DFT results

We ran SCAN on hexagonal Laves phase Os2La and found that its volume per atom is 18.8 Å3/atom. When Os2La (Fd-3m) is measured, the volume is 19.29 Å³/atom (diffraction). When CdI2-type magnesium diiodide is calculated with rVV10, the formation energy per atom is -1.05 eV atom⁻¹. In experiments on MgI2 (P-3m1), the formation enthalpy is -86 kcal/mol (298 K). We ran r2SCAN0 on huntite-type gadolinium ferroborate and found that its unit cell dimension a is 9.517 Å and its unit-cell edge length c is 7.553 Å. In experiments on it, a = 9.52, c = 7.544 Å (297 K, diffraction). When Cs2CdGe3S8 (space group P212121) is calculated with rVV10, the formation energy per atom is -0.73 eV atom⁻¹.